{"formula": "Mg5ZnSe6", "sg": "P4/mmm, #123", "xc": "DFT (PBEsol)", "D_calc [g/cc]": 4.590, "mean nearest-neighbour distance [Å]": 2.685, "cell parameter a [Å]": 3.834, "unit-cell edge length c [Å]": 16.26, "average distance from the Se site to its 6 nearest neighbors [Å]": 2.711}
{"formula": "LaTiAl2O6", "sg": "P4/nbm", "xc": "DFT (PBEsol)", "D_calc [g/cc]": 5.563, "mean nearest-neighbour distance [Å]": 1.945, "cell parameter a [Å]": 5.198, "unit-cell edge length c [Å]": 7.441, "average distance from the Ti site to its 12 nearest neighbors [Å]": 2.563}
{"formula": "CaLa2ZrO6", "sg": "P21/c, #14", "xc": "DFT (PBEsol)", "D_calc [g/cc]": 5.875, "mean nearest-neighbour distance [Å]": 2.154, "cell parameter a [Å]": 8.279, "b lattice parameter [Å]": 5.771, "unit-cell edge length c [Å]": 5.976, "lattice angle β of the conventional cell [°]": 90.11}
{"formula": "SnO", "sg": "F-43m, #216", "measured": "SnO (P4/nmm): density 6.45 g/cm³ (given as specific gravity)", "xc": "rev-vdW-DF2", "D_calc [g/cc]": 5.550, "mean nearest-neighbour distance [Å]": 2.357, "cell parameter a [Å]": 5.443, "shortest interatomic distance involving Sn [Å]": 2.357}
{"formula": "ordered In0.25Al0.75", "sg": "P63/mmc, #194", "xc": "DFT (PBE)", "D_calc [g/cc]": 4.173, "mean nearest-neighbour distance [Å]": 2.887, "cell parameter a [Å]": 5.918, "unit-cell edge length c [Å]": 5.135, "average distance from the Al site to its 12 nearest neighbors [Å]": 3.017}
{"formula": "SnI2", "sg": "Pnma, #62", "measured": "SnI2 (monoclinic, C2/m): density 5.29 g/cm³ (293 K)", "xc": "rev-vdW-DF2", "D_calc [g/cc]": 5.203, "mean nearest-neighbour distance [Å]": 3.047, "cell parameter a [Å]": 10.50, "b lattice parameter [Å]": 4.489, "unit-cell edge length c [Å]": 10.09, "average distance from the I site to the atoms in its nearest-neighbour shell [Å]": 3.170}
{"formula": "tetragonal TlInTe2", "sg": "I4/mcm", "measured": "a = 8.494 Å", "xc": "r2SCAN meta-GGA", "D_calc [g/cc]": 6.990, "mean nearest-neighbour distance [Å]": 3.035, "cell parameter a [Å]": 8.658, "unit-cell edge length c [Å]": 7.282, "average distance from the Te site to its 2 nearest neighbors [Å]": 2.833}
{"formula": "GeGa2Te4", "sg": "R3m, #160", "xc": "rVV10", "D_calc [g/cc]": 6.009, "mean nearest-neighbour distance [Å]": 2.841, "cell parameter a [Å]": 4.146, "unit-cell edge length c [Å]": 40.23, "average distance from the Ga site to its 6 nearest neighbors [Å]": 2.927}
{"formula": "CaMnO3", "sg": "R-3, #148", "xc": "DFT (PBEsol)", "D_calc [g/cc]": 4.190, "mean nearest-neighbour distance [Å]": 1.968, "cell parameter a [Å]": 5.143, "unit-cell edge length c [Å]": 14.85, "average distance from the Ca site to its 6 nearest neighbors [Å]": 2.336}
{"formula": "Ag2CuSn", "sg": "Fm-3m", "xc": "DFT (PBE)", "D_calc [g/cc]": 9.123, "mean nearest-neighbour distance [Å]": 2.865, "cell parameter a [Å]": 6.617, "average distance from the Ag site to its 8 nearest neighbors [Å]": 2.865}
{"formula": "AuGaGeTe4", "sg": "Ama2, #40", "xc": "DFT (PBE)", "D_calc [g/cc]": 6.203, "mean nearest-neighbour distance [Å]": 2.686, "cell parameter a [Å]": 8.647, "b lattice parameter [Å]": 8.650, "unit-cell edge length c [Å]": 12.16}
{"formula": "HfSi4C3Ge2", "sg": "R3m, #160", "xc": "rev-vdW-DF2", "D_calc [g/cc]": 5.372, "mean nearest-neighbour distance [Å]": 2.098, "cell parameter a [Å]": 3.062, "unit-cell edge length c [Å]": 53.93, "average distance from the Hf site to the atoms in its nearest-neighbour shell [Å]": 2.161}
{"formula": "NaAgO", "sg": "P-43m, #215", "xc": "DFT (PBEsol)", "D_calc [g/cc]": 5.601, "mean nearest-neighbour distance [Å]": 2.382, "cell parameter a [Å]": 5.584}
{"formula": "KAg2AuO2", "sg": "Imm2, #44", "xc": "DFT (PBE)", "D_calc [g/cc]": 6.445, "mean nearest-neighbour distance [Å]": 2.214, "cell parameter a [Å]": 4.106, "b lattice parameter [Å]": 4.928, "unit-cell edge length c [Å]": 12.32, "average distance from the Ag site to the atoms in its nearest-neighbour shell [Å]": 2.378}
{"formula": "Cu3N", "sg": "Pm-3m, #221", "case": "uniaxially strained by -3.6% along [001]", "measured": "unstrained Cu3N (D0_9, Pm-3m): density 5.84 g/cm³", "xc": "DFT (PBEsol)", "D_calc [g/cc]": 6.409, "mean nearest-neighbour distance [Å]": 1.865, "shortest N–neighbor distance in the first coordination shell [Å]": 1.825, "distance from N to its farthest first-shell neighbor [Å]": 1.906, "⟨ε_⊥⟩ [%]": 0.682}
{"formula": "EuHfO2S", "sg": "P4/mmm, #123", "xc": "DFT (PBEsol)", "D_calc [g/cc]": 7.823, "mean nearest-neighbour distance [Å]": 2.303, "cell parameter a [Å]": 4.076, "unit-cell edge length c [Å]": 5.041, "average distance from the Hf site to its 4 nearest neighbors [Å]": 2.038}
{"formula": "Sn2Bi2Te5", "sg": "Cm", "xc": "DFT (PBEsol)", "D_calc [g/cc]": 7.099, "mean nearest-neighbour distance [Å]": 3.017, "cell parameter a [Å]": 13.90, "b lattice parameter [Å]": 6.260, "unit-cell edge length c [Å]": 9.829, "lattice angle β of the conventional cell [°]": 135.0}
{"formula": "ordered Al0.5Ga1.5O3", "sg": "R-3, #148", "xc": "r2SCAN meta-GGA", "D_calc [g/cc]": 5.864, "mean nearest-neighbour distance [Å]": 1.903, "cell parameter a [Å]": 4.936, "unit-cell edge length c [Å]": 26.75, "average distance from the Ga site to its 6 nearest neighbors [Å]": 2.000}
{"formula": "WCrS4", "sg": "P-6m2", "xc": "rev-vdW-DF2", "D_calc [g/cc]": 5.916, "mean nearest-neighbour distance [Å]": 2.355, "cell parameter a [Å]": 3.108, "unit-cell edge length c [Å]": 12.21, "average distance from the S site to its 3 nearest neighbors [Å]": 2.355}
{"formula": "ordered Sn0.5Ge0.5Se", "sg": "R3m, #160", "xc": "DFT (PBE)", "D_calc [g/cc]": 5.626, "mean nearest-neighbour distance [Å]": 2.802, "cell parameter a [Å]": 4.122, "unit-cell edge length c [Å]": 21.01, "average distance from the Se site to the atoms in its nearest-neighbour shell [Å]": 2.884}
{"formula": "Ce3SnO8", "sg": "C2/m, #12", "xc": "DFT (PBEsol)", "D_calc [g/cc]": 7.290, "mean nearest-neighbour distance [Å]": 2.258, "cell parameter a [Å]": 12.62, "b lattice parameter [Å]": 3.760, "unit-cell edge length c [Å]": 6.501, "lattice angle β of the conventional cell [°]": 99.80}
{"formula": "BiScO3", "sg": "R3c, #161", "xc": "DFT (PBEsol)", "D_calc [g/cc]": 7.463, "mean nearest-neighbour distance [Å]": 2.104, "cell parameter a [Å]": 5.707, "unit-cell edge length c [Å]": 14.29, "shortest interatomic distance involving Bi [Å]": 2.321}
{"formula": "InF3", "sg": "Pm-3m, #221", "measured": "InF3 (hexagonal, R-3c): density 4.39 g/cm³ (298 K)", "xc": "DFT (PBE)", "D_calc [g/cc]": 3.906, "mean nearest-neighbour distance [Å]": 2.090, "cell parameter a [Å]": 4.180, "average distance from the In site to its 6 nearest neighbors [Å]": 2.090}
{"formula": "AgSbNCl", "sg": "R3m, #160", "xc": "rev-vdW-DF2", "D_calc [g/cc]": 6.224, "mean nearest-neighbour distance [Å]": 2.458, "cell parameter a [Å]": 3.479, "unit-cell edge length c [Å]": 21.31, "average distance from the Sb site to its 3 nearest neighbors [Å]": 2.249}
{"formula": "Cu2O", "sg": "Cmcm, #63", "measured": "Cu2O (cubic, Pn-3m): density 6 g/cm³", "xc": "r2SCAN meta-GGA", "D_calc [g/cc]": 6.060, "mean nearest-neighbour distance [Å]": 1.856, "cell parameter a [Å]": 3.692, "b lattice parameter [Å]": 7.214, "unit-cell edge length c [Å]": 5.889, "average distance from the O site to its 5 nearest neighbors [Å]": 2.116}
{"formula": "In5TlBi6", "sg": "P-4m2, #115", "xc": "DFT (PBEsol)", "D_calc [g/cc]": 9.642, "mean nearest-neighbour distance [Å]": 3.144, "cell parameter a [Å]": 4.942, "unit-cell edge length c [Å]": 14.33, "average distance from the Tl site to its 4 nearest neighbors [Å]": 3.172}
{"formula": "HfSiO4", "sg": "P-4m2", "measured": "HfSiO4 (phase not stated): density 6.97 g/cm³", "xc": "DFT (PBE)", "D_calc [g/cc]": 7.152, "mean nearest-neighbour distance [Å]": 1.880, "cell parameter a [Å]": 3.330, "unit-cell edge length c [Å]": 5.665, "average distance from the Si site to its 4 nearest neighbors [Å]": 1.814}
{"formula": "ordered Mg0.5Zn0.5Te", "sg": "P3m1, #156", "xc": "DFT (PBEsol)", "D_calc [g/cc]": 4.678, "mean nearest-neighbour distance [Å]": 2.680, "cell parameter a [Å]": 4.399, "unit-cell edge length c [Å]": 21.92, "average distance from the Zn site to its 4 nearest neighbors [Å]": 2.664}
{"formula": "diamond cubic Si", "measured": "density 2.33 g/cm³ (bulk), a = 5.43 Å (diamond, 300 K)", "xc": "DFT (PBEsol)", "D_calc [g/cc]": 2.325, "mean nearest-neighbour distance [Å]": 2.353, "cell parameter a [Å]": 5.434, "shortest interatomic distance involving Si [Å]": 2.353}
{"formula": "YAuOTe", "sg": "P3m1, #156", "xc": "DFT (PBE)", "D_calc [g/cc]": 7.604, "mean nearest-neighbour distance [Å]": 2.428, "cell parameter a [Å]": 4.055, "unit-cell edge length c [Å]": 6.586, "average distance from the Au site to the atoms in its nearest-neighbour shell [Å]": 2.340}
{"formula": "1T-HfSe2", "sg": "P-3m1", "measured": "density 7.46 g/cm³, a = 3.747 Å", "xc": "rev-vdW-DF2", "D_calc [g/cc]": 7.496, "mean nearest-neighbour distance [Å]": 2.674, "cell parameter a [Å]": 3.735, "unit-cell edge length c [Å]": 6.171, "average distance from the Hf site to its 6 nearest neighbors [Å]": 2.674}
{"formula": "TaW2N3", "sg": "P-3m1, #164", "xc": "DFT (PBEsol)", "D_calc [g/cc]": 16.08, "mean nearest-neighbour distance [Å]": 2.179, "cell parameter a [Å]": 2.834, "unit-cell edge length c [Å]": 8.773, "average distance from the W site to its 6 nearest neighbors [Å]": 2.183}